First-principles data

1. orthorhombic CMo2N3Ti2 [Imm2], +2.25% shear deformation between [001] and [100]: DFT-PBEsol density of states within about 0.2 eV of the Fermi level 0.357 states/eV per atom, energy relative to the unstrained cell 2.742 meV/atom, shear stress 4.042 GPa
2. cubic F6KNaV [F-43m], +2% (001) biaxial strain, out-of-plane dimension fixed: rSCAN largest spin moment on one atom 0.950 μB
3. monoclinic Ge2Si4W3 [Cm]: DFT-r2SCAN volume 14.0 Å³/atom
4. tetragonal Fe [I4/mmm], -0.5% (001) biaxial strain: DFT-PBE strain normal to the (001) plane 0.387 %
5. rhombohedral Co3Ge4Mo [R3]: DFT-r2SCAN net magnetic moment 0.36 μB/atom
6. rhombohedral AgAlLi5Sn [R3m], uniaxial [0001] strain of -1.6%: PET-OMAD-S (machine-learned potential) energy relative to the unstrained cell 1.212 meV/atom, uniaxial stress, positive in tension -1.468 GPa
7. In2Al3P2As3 [R3m], at 8 GPa: GFN1-xTB (tight binding) lowest optical phonon at the zone centre (negative if imaginary) -39.05 cm⁻¹
8. PtCu2 [P-3m1], +1% biaxial strain in the (0001) plane: SCAN density of states within about 0.2 eV of the Fermi level 0.360 states/eV per atom, mean Fermi velocity 8.386 10⁵ m/s
9. tetragonal Ba2BiO6Sc [P4/mmm], +1.5% (001) biaxial strain: DFT-PBEsol volume 15.2 Å³/atom
10. Sr2Zr2OSe5 [Amm2], at 1.5 GPa: DFT-PBE calculated smallest direct gap 0.203 eV
11. VCoSi [Pnma], -1.5% biaxial strain in the (001) plane: PET-OMAD-S (machine-learned potential) energy relative to the unstrained cell 6.433 meV/atom, mean in-plane stress, positive in tension -6.005 GPa
12. NaCrO2 [C2/m], at 4.5 GPa: MS2 net magnetic moment 0.00 μB/atom
13. CdZn3S2Se2 [P3m1]: PET-OMAD-S (machine-learned potential) formation energy -0.67 eV/atom
14. wurtzite SeZn, +1% (0001) biaxial strain: HSE06@PBE calculated band gap 2.12 eV; vs experimental value: unstrained SeZn (wurtzite, P63mc): band gap 2.83 eV
15. rhombohedral CSi [R-3m]: DFT (LDA) (remark: without LO-TO splitting) highest zone-center phonon frequency 922 cm-1; vs experimental value: CSi (3-layer polytype, F-43m): highest zone-centre phonon 795 cm⁻¹ (Raman)
16. orthorhombic PtRb2S2 [Immm], uniaxial [100] strain of -3.6%: CHGNet 0.3.0 (machine-learned potential) volume 27.4 Å³/atom; vs experimental value: unstrained PtRb2S2 (Immm): volume 26.33 Å³/atom (diffraction)